When Hf2N2O in I4/mmm is calculated with DFT (LDA), the mean atomic volume is 16.8 Å³ per atom.

We ran PET-OMat-S (machine-learned potential) on zinc telluride (ZnTe) (at 4 GPa) and found that its mean atomic volume is 27.3 Å³ per atom. In the lab, ZnTe (F-43m) at ambient pressure shows a volume of 28.22 Å³/atom (diffraction).

When NbIO4F2 in P1 is calculated with HSE06+D3(BJ), the mean atomic volume is 14.8 Å³ per atom.

We ran DFT (r2SCAN) on TiBaAs2O8 in C2/m, No. 12 and found that its mean atomic volume is 14.8 Å³ per atom.

We ran DFT (PBEsol) on CuAuSrSi2 in I-4m2, No. 119 and found that its mean atomic volume is 18.1 Å³ per atom.

We ran DFT (PBEsol) on Ni2CuAgO4 in P-6m2, No. 187 and found that its mean atomic volume is 10.6 Å³ per atom.

We ran MACE-MPA-0 (machine-learned potential) on ScSr2O3Cl in P4/nmm, No. 129 and found that its mean atomic volume is 17.3 Å³ per atom.

We ran DFT (PBEsol) on zinc-blende manganese monotelluride (remark: not the ground state) and found that its mean atomic volume is 30.3 Å³ per atom. Experiment gives MnTe (P63/mmc) a volume of 25.70 Å³/atom (300 K, diffraction).